Computed values

The (10-10) facet of wurtzite SiC (10.7 Å film with H-terminated surfaces) was studied in r²SCAN+rVV10, where its computed band gap equals 3.12 eV. Measurements on bulk SiC (2H, P63mc) find a band gap of 3.2 eV.

The (110) facet of chalcopyrite ZnSiP2 in I-42d (t_film = 13.4 Å) was studied in HSE06@PBE, where its computed band gap equals 1.57 eV. As measured, bulk ZnSiP2 (I-42d) has a band gap of 2.07 eV (experimental pseudodirect gap quoted from Landolt-Börnstein).

Within GW (G0W0 from PBE), YScAlInN4 in Pmm2 is found to have a computed band gap of 2.40 eV.

orthorhombic ordered Hf0.25Zr0.75O2 in Immm was studied in DFT-HSE06, where its computed band gap equals 5.22 eV.